Compound & Symmetry & Case & Functional & Cell volume per atom [Å3/atom] & experiment \\
\hline
ordered Sn0.5Si0.5O2 & Cmmm, no. 65 & - & r2SCAN+rVV10 & 9.8 & - \\
Sn3SrBa2O9 & P4/mmm, no. 123 & - & MACE-MPA-0 (machine-learned potential) & 14.4 & - \\
WSSe & P-3m1, no. 164 & - & PET-OMat-S+D3(BJ) (machine-learned potential) & 18.8 & - \\
NbZr2Hf2N5 & I4/mmm, no. 139 & - & PET-OMat-S (machine-learned potential) & 11.7 & - \\
tetragonal BaTiO3 & P4mm & - & MACE-MPA-0+D3(BJ) (machine-learned potential) & 13.0 & volume = 12.86 Å³/atom (diffraction) \\
Nb3TiCN3 & P4/mmm, no. 123 & -2% (001) biaxial strain & DFT-r2SCAN & 10.3 & - \\
NiPtMo2Si4 & Pm, no. 6 & - & DFT-PBEsol & 13.9 & - \\
FeCu6GeS8 & F-43m, no. 216 & -1.6% (001) biaxial strain & PET-OMat-S (machine-learned potential) & 17.7 & - \\
SnHfO4 & P-4m2, no. 115 & pressurized to 10 GPa & DFT-PBEsol & 10.7 & - \\
ordered Si0.625Ge0.375 & P-43m, no. 215 & pressurized to 0.5 GPa & DFT-r2SCAN & 20.9 & - \\
Cu5In3O4 & C2/m, no. 12 & pressurized to 5 GPa & MACE-MPA-0 (machine-learned potential) & 15.0 & - \\
CuAu-ordered GaP0.5As0.5 & - & - & RPBE+D3+SOC & 21.9 & - \\
AlBP2 & R3m, no. 160 & pressurized to 4.5 GPa & DFT-PBEsol & 15.2 & - \\
rock-salt magnesium oxide & - & -1.2% (001) biaxial strain & rigid-ion Morse (force field) & 9.4 & unstrained MgO (Fm-3m): volume = 9.34 Å³/atom (300 K, diffraction) \\
BiCuRhLi & F-43m, no. 216 & - & DFT-PBE & 16.6 & - \\
ordered W0.375Mo0.625 & C2, no. 5 & -2.4% (001) biaxial strain & EAM (force field) & 15.4 & - \\
CuAu-I-type GaSb0.5As0.5 & - & -0.8% (110) biaxial strain & DFT-PBE & 26.7 & - \\
B2 MgLa & - & +1% (110) biaxial strain & PET-OMAD-S (machine-learned potential) & 30.4 & unstrained MgLa (Pm-3m): volume = 31.05 Å³/atom (diffraction) \\
Ga3PSb2 & Imm2, no. 44 & - & PBE+D3 & 26.2 & - \\
α-quartz SiO2 & P3121 & -2.4% biaxial strain in the (0001) plane & Tersoff (force field) & 13.4 & unstrained SiO2 (P3221): volume = 12.54 Å³/atom (diffraction) \\
CsCl-type CsBr & Pm-3m & - & DFT-r2SCAN & 40.5 & - \\
GeSi2 & P3m1 & - & DFT (LDA) & 20.2 & - \\
Ga2NP & P3m1, no. 156 & -3% (0001) biaxial strain & PET-OMAD-S (machine-learned potential) & 14.8 & - \\
In4PSb3 & P3m1 & - & PBE+D3(BJ) & 32.9 & - \\
ordered Hf0.5Zr0.5O2 & R-3m, no. 166 & pressurized to 6 GPa & SCAN & 10.5 & - \\
Zr2Hf2CN2 & R3m, no. 160 & -0.75% (0001) biaxial strain & DFT-PBEsol & 13.4 & - \\
CdO (cadmium oxide) & F-43m, no. 216 & - & PET-OMat-S (machine-learned potential) & 17.1 & CdO (Fm-3m): volume = 12.94 Å³/atom (diffraction) \\
InTl2Cl3 & Cmmm, no. 65 & - & WC & 26.5 & - \\
Ti3YLa2O9 & P4/mmm, no. 123 & - & MACE-MPA-0 (machine-learned potential) & 12.2 & - \\
InBAl2P4 & Pmm2, no. 25 & - & PET-OMAD-S (machine-learned potential) & 18.9 & - \\
rhodochrosite (manganese carbonate) & R-3c, no. 167 & - & DFT-PBEsol & 10.0 & volume = 10.29 Å³/atom (295 K, diffraction) \\
PtCoB2 & Amm2, no. 38 & - & DFT-PBEsol & 9.2 & - \\